DFT results

| compound | symmetry | case | measured | method | remark | result |
|---|---|---|---|---|---|---|
| cubic AgI | F-43m | Na on the Ag site (Na<sub>Ag</sub>), sublattice concentration 1/16 | undoped AgI (zincblende, F-43m): band gap = 2.8 eV | HSE06@PBE | - | computed maximum bandgap in the neighbourhood of the Fermi energy 2.567 eV; computed electronic gap between occupied and empty levels 2.567 eV |
| monoclinic MgZnSi<sub>2</sub>N<sub>4</sub> | P2<sub>1</sub> | C on the N site (C<sub>N</sub>) (site 4 of 4), doped with 12.5% carbon | - | DFT-r2SCAN | - | computed maximum bandgap in the neighbourhood of the Fermi energy 2.387 eV; computed electronic gap between occupied and empty levels 1.014 eV |
| CdZn2O3 | P3m1 | - | - | DFT-HSE06 | - | computed maximum bandgap in the neighbourhood of the Fermi energy 1.509 eV; computed electronic gap between occupied and empty levels 1.509 eV |
| cubic ordered Al<sub>0.75</sub>In<sub>0.25</sub>N | P-43m | neutral Al-site vacancy (V<sub>Al</sub>), periodic cell with 32 atoms | - | DFT-PBEsol | - | computed maximum bandgap in the neighbourhood of the Fermi energy 1.659 eV; computed electronic gap between occupied and empty levels 0.069 eV |
| orthorhombic GeSi<sub>2</sub>N<sub>4</sub> | Imma | In on the Ge site (In<sub>Ge</sub>), sublattice concentration 1/4 | - | DFT-HSE06 | - | computed maximum bandgap in the neighbourhood of the Fermi energy 2.162 eV; computed electronic gap between occupied and empty levels 0.000 eV |
| trigonal GeBi<sub>4</sub>Te<sub>7</sub> | P-3m1 | Si on the Bi site (Si<sub>Bi</sub>) (site 2 of 2), sublattice concentration 1/12 | undoped GeBi4Te7 (P-3m1): band gap = 0.21 eV (electrical resistivity) | rVV10 | - | computed maximum bandgap in the neighbourhood of the Fermi energy 0.322 eV; computed electronic gap between occupied and empty levels 0.000 eV |
| monoclinic In<sub>4</sub>Ga<sub>2</sub>P<sub>3</sub>As<sub>3</sub> | Cm | - | - | PBE0@PBE | - | computed maximum bandgap in the neighbourhood of the Fermi energy 1.646 eV; computed electronic gap between occupied and empty levels 1.646 eV |
| TaNbO5 | Pmm2 | - | - | HSE06@PBE | - | computed maximum bandgap in the neighbourhood of the Fermi energy 3.954 eV; computed electronic gap between occupied and empty levels 3.954 eV |
| monoclinic ordered Sn<sub>0.5</sub>Ge<sub>2.5</sub>N<sub>4</sub> | Pm | neutral Ge-site vacancy (V<sub>Ge</sub>) (site 1 of 5), periodic cell with 28 atoms | - | DFT (LDA) | - | computed maximum bandgap in the neighbourhood of the Fermi energy 0.910 eV; computed electronic gap between occupied and empty levels 0.000 eV |
| Hf2ZrTiO8 | I-4 | La substituting for Zr, 1 in 4 | - | DFT-PBE | doubtful: the moment doesn't fit the electron count, so bands are partly filled on this k-mesh | computed maximum bandgap in the neighbourhood of the Fermi energy 3.419 eV; computed electronic gap between occupied and empty levels 0.000 eV |
| orthorhombic MgCdS<sub>2</sub>O<sub>8</sub> | Amm2 | - | - | DFT-PBEsol | - | computed maximum bandgap in the neighbourhood of the Fermi energy 3.679 eV; computed electronic gap between occupied and empty levels 3.679 eV |
| trigonal In<sub>3</sub>ScAl<sub>2</sub>N<sub>6</sub> | P31m | - | - | r2SCAN+rVV10 | - | computed maximum bandgap in the neighbourhood of the Fermi energy 1.690 eV; computed electronic gap between occupied and empty levels 1.690 eV |
| trigonal ordered MoS<sub>1.5</sub>Se<sub>0.5</sub> | P3m1 | - | MoS1.5Se0.5 (alloy, P63/mmc): optical gap = 1.79 eV (1 layer, photoluminescence) | r2SCAN0 | - | computed maximum bandgap in the neighbourhood of the Fermi energy 2.033 eV; computed electronic gap between occupied and empty levels 2.033 eV |
| rhombohedral ZrSi<sub>5</sub>C<sub>6</sub> | R3 | - | - | DFT-PBE | - | computed maximum bandgap in the neighbourhood of the Fermi energy 1.121 eV; computed electronic gap between occupied and empty levels 1.121 eV |
| monoclinic CaMgO<sub>4</sub> | P2<sub>1</sub>/c | - | - | HSE06@PBE | - | computed maximum bandgap in the neighbourhood of the Fermi energy 5.841 eV; computed electronic gap between occupied and empty levels 5.841 eV |
| orthorhombic SiO<sub>2</sub> | Pna2<sub>1</sub> | neutral O-site vacancy (V<sub>O</sub>) (site 1 of 2), periodic cell with 24 atoms | undoped SiO2 (phase not stated): band gap = 9.0 eV (indirect) | DFT-PBEsol | - | computed maximum bandgap in the neighbourhood of the Fermi energy 5.713 eV; computed electronic gap between occupied and empty levels 5.713 eV |
| rhombohedral La<sub>3</sub>ScO<sub>6</sub> | R3 | Hf on the La site (Hf<sub>La</sub>) (site 3 of 3), sublattice concentration 1/9 | - | DFT-PBE | - | computed maximum bandgap in the neighbourhood of the Fermi energy 3.132 eV; computed electronic gap between occupied and empty levels 0.000 eV |
| wurtzite AlP | - | neutral Al-site vacancy (V<sub>Al</sub>), periodic cell with 36 atoms | undoped AlP (F-43m): band gap = 2.45 eV (300 K, indirect) | DFT-HSE06 | doubtful: the moment doesn't fit the electron count, so bands are partly filled on this k-mesh | computed maximum bandgap in the neighbourhood of the Fermi energy 1.637 eV; computed electronic gap between occupied and empty levels 0.000 eV; total spin moment per cell 1.5 μB; max. atomic spin moment m<sub>s</sub> 0.322 μB |
| tetragonal WO<sub>3</sub> | P4/nmm | - | WO3 (P21/c): band gap = 2.7 eV | HSE06@PBE | - | computed maximum bandgap in the neighbourhood of the Fermi energy 2.170 eV; computed electronic gap between occupied and empty levels 2.170 eV |
| M'-type YTaO<sub>4</sub> | - | - | optical gap = 5.1 eV (at an unstated temperature, from absorption and luminescence, on a powder) | DFT-PBE | - | computed maximum bandgap in the neighbourhood of the Fermi energy 4.125 eV; computed electronic gap between occupied and empty levels 4.125 eV |
| tetragonal HfZrGe<sub>2</sub>O<sub>8</sub> | I-4 | neutral Ge-site vacancy (V<sub>Ge</sub>) (site 1 of 2), periodic cell with 24 atoms | - | vdW-DF-C09 | - | computed maximum bandgap in the neighbourhood of the Fermi energy 3.256 eV; computed electronic gap between occupied and empty levels 0.271 eV |
| tetragonal Ba<sub>2</sub>HfZrO<sub>6</sub> | P4/mmm | Nb on the Hf site (Nb<sub>Hf</sub>), sublattice concentration 1/4 | - | DFT-r2SCAN | doubtful: the moment doesn't fit the electron count, so bands are partly filled on this k-mesh | computed maximum bandgap in the neighbourhood of the Fermi energy 3.369 eV; computed electronic gap between occupied and empty levels 0.000 eV |
| monoclinic ScGa<sub>2</sub>Al<sub>3</sub>N<sub>6</sub> | Cm | - | - | DFT-r2SCAN | - | computed maximum bandgap in the neighbourhood of the Fermi energy 3.684 eV; computed electronic gap between occupied and empty levels 3.684 eV |
| monoclinic ordered SnSe<sub>1.25</sub>S<sub>0.75</sub> | Cm | - | - | DFT-r2SCAN | - | computed maximum bandgap in the neighbourhood of the Fermi energy 0.719 eV; computed electronic gap between occupied and empty levels 0.719 eV |